Formula	Space group	System	Functional	Remark	Result	experiment
AgPtCu	P4/nmm	-	r²SCAN	-	volume 15 Å³ per atom	-
LiO (dilithium peroxide)	P-6m2, #187	at 4 GPa	PET-OMAD-S (machine-learned potential)	-	volume 8 Å³ per atom	LiO (P63/mmc) at ambient pressure: volume 8.37 Å³/atom (diffraction)
Sc₃CuAl₃Si₂	P-62m, #189	-	vdW-DF2	-	density of states within about 0.2 eV of the Fermi level 0.546 states/eV per atom	-
Zn2CdS2Se	P3m1	-	HSE	-	volume 18 Å³ per atom	-
PtGe₂ (platinum digermanide)	Fm-3m, #225	on the lattice of PtSn2	r²SCAN	-	lowest optical phonon at the zone centre (negative if imaginary) 71.69 cm⁻¹	-
SrCaBr₄	Cmmm, #65	-	ωB97X	-	calculated smallest direct gap 9.948 eV	-
RbY₂TlTe₄	P-6m2, #187	-	DD-r2SCANH	-	calculated band gap 2.1 eV	-
LN-type zinc tin trioxide	-	-	RPA@r2SCAN	-	energy of formation -1.8 eV per atom	-
TbTlSe₂	R-3m, #166	-	GGA-PBEsol	-	net moment 1.5 μB per atom	-
SnSi₅C₆	P-4m2, #115	-	DFT-LDA	doubtful	mean electron mass 0.37 electron masses	-
PbHg₃TeSe₃	Cm, #8	-	PET-OMat-S (machine-learned potential)	-	bulk modulus 23 GPa	-
LaPt₄Zn₂	I4/mmm, #139	-	PET-OMat-S (machine-learned potential)	-	elastic constant C44 25.05 GPa; Poisson's ratio (Hill average) 0.397; longitudinal speed of sound in a polycrystal 3.551 km/s; transverse speed of sound in a polycrystal 1.469 km/s; elastic Debye temperature 189.6 K	-
NbTiRuC	P-6m2	-	GGA-PBEsol	-	density of states within about 0.2 eV of the Fermi level 0.582 states/eV per atom; shear modulus (Hill average) 87.29 GPa; Young's modulus (Hill average) 233.4 GPa; elastic constant C11 399.9 GPa; elastic constant C12 148.0 GPa; elastic constant C13 154.7 GPa	-
BeOsPb	I4mm, #107	-	N12	-	elastic constant C44 75.74 GPa; Poisson's ratio (Hill average) 0.244; longitudinal speed of sound in a polycrystal 4.217 km/s; transverse speed of sound in a polycrystal 2.455 km/s; elastic Debye temperature 324.8 K	-
TaAg₂Cu₃	P4mm, #99	at 16 GPa	HSE	-	lowest optical phonon at the zone centre (negative if imaginary) 86.53 cm⁻¹	-
TiVW2	P4/mmm	-	SevenNet-l3i5 (machine-learned potential)	-	shear modulus (Hill average) 48.81 GPa; Young's modulus (Hill average) 135.6 GPa; elastic constant C11 261.9 GPa; elastic constant C12 172.0 GPa; elastic constant C13 168.1 GPa; elastic constant C33 303.9 GPa	-
HfZrTiS₆	Cm, #8	-	MS2	doubtful: it includes the strain energy of another functional's geometry	energy of formation -1.6 eV per atom	-
CsGaTe2	C2/c	-	optB86b-vdW	-	calculated band gap 1.4 eV	-
BaScCu₂Ge₂	P-3m1, #164	-	GGA-PBEsol	-	volume 20 Å³ per atom	-
Hg₄Se₃S	Amm2, #38	-	MACE-MPA-0 (machine-learned potential)	-	volume 32 Å³ per atom	-
MgZrIrGa	F-43m	-	r²SCAN	-	mean electron mass 1.46 electron masses	-
Rh₃PdGa₂	P2/m, #10	-	SevenNet-l3i5 (machine-learned potential)	-	lowest optical phonon at the zone centre (negative if imaginary) 52.43 cm⁻¹	-
HgZnSe₂	Pmn2₁, #31	-	HSE	-	mean electron mass 0.07 electron masses	-
SiSSe	C2/m	-3% biaxial strain in the (001) plane	rVV10	-	volume 25 Å³ per atom	-
LiBaAs	P-6m2, #187	-	WC	-	volume 26 Å³ per atom	-
LaAuZnAl₂	I-4m2, #119	-	PET-MAD-S 1.6 (machine-learned potential)	without LO-TO splitting	top optical phonon 347 cm⁻¹	-
Zr2SnPtS8	P3m1	-	r²SCAN	-	hole mass (harmonic mean over directions) 2.022 m_e	-
Sc₂IrAg	Fm-3m, #225	-	HSE	-	density of states within about 0.2 eV of the Fermi level 0.431 states/eV per atom; mean Fermi velocity 5.977 10⁵ m/s	-
Sc₄La₃BiO₁₂	P1, #1	+2% biaxial strain in the (001) plane, other dimensions held	r²SCAN	without LO-TO splitting	top optical phonon 663 cm⁻¹	-
CaMgZn₂Al	I-4m2, #119	-	SG4	-	volume 20 Å³ per atom	-
Ga₂Al₂N₃As	P3m1, #156	-	HSE	-	calculated band gap 0.0 eV	-
HfZrPtSe₆	P3m1, #156	-	HSE06+D3(BJ)	-	volume 23 Å³ per atom	-